When Pt5RuGe2Si (space group Pm) ((100) biaxial strain, ε = -1%) is calculated with PET-OMat-S (machine-learned potential), the mean atomic volume is 15.4 Å3/atom.
When CaF2-type nickel disilicide (under uniaxial strain of +2% in the [111] direction) is calculated with DFT-LDA, the mean atomic volume is 12.9 Å3/atom. As measured, unstrained NiSi2 (Fm-3m) has a volume of 13.17 Å³/atom (diffraction).
When MgZnO2 (space group Cm) is calculated with PET-MAD-S 1.6 (machine-learned potential), the mean atomic volume is 11.8 Å3/atom.
When rock-salt ScAs (space group Fm-3m) is calculated with MACE-MPA-0 (machine-learned potential), the mean atomic volume is 20.7 Å3/atom. Measurements on it find a volume of 20.39 Å³/atom (diffraction).
When delta-tungsten mononitride (space group P-6m2) is calculated with RPBE, the mean atomic volume is 10.5 Å3/atom. Experimentally, it has a volume of 10.23 Å³/atom (diffraction).
When cubic strontium stannate (space group Pm-3m) is calculated with PET-MAD-S 1.6 (machine-learned potential), the mean atomic volume is 13.4 Å3/atom. When SrSnO3 (Pnma) is measured, the volume is 13.13 Å³/atom (diffraction).
We ran DFT (PBE) on Hf2CN (space group P4/mmm) and found that its mean atomic volume is 12.1 Å3/atom.
We ran PET-OMat-S (machine-learned potential) on scheelite thorium germanate ((001) biaxial strain, ε = +1.5%) and found that its mean atomic volume is 13.2 Å3/atom. As measured, unstrained ThGeO4 (I41/amd) has a volume of 14.24 Å³/atom (diffraction).
When technetium mononitride (space group F-43m) is calculated with DFT (PBE), the mean atomic volume is 11.9 Å3/atom.
When Pb2SiN2Cl2 (space group C2/m) (at p = 2 GPa) is calculated with r2SCAN meta-GGA, the mean atomic volume is 19.9 Å3/atom.
When In3Ga2AlP6 (space group P3m1) is calculated with DFT (PBE), the mean atomic volume is 23.6 Å3/atom.
We ran DFT (PBE) on Au3In2Sn3 (space group Pm) ((010) biaxial strain, ε = -1.2%) and found that its mean atomic volume is 24.9 Å3/atom.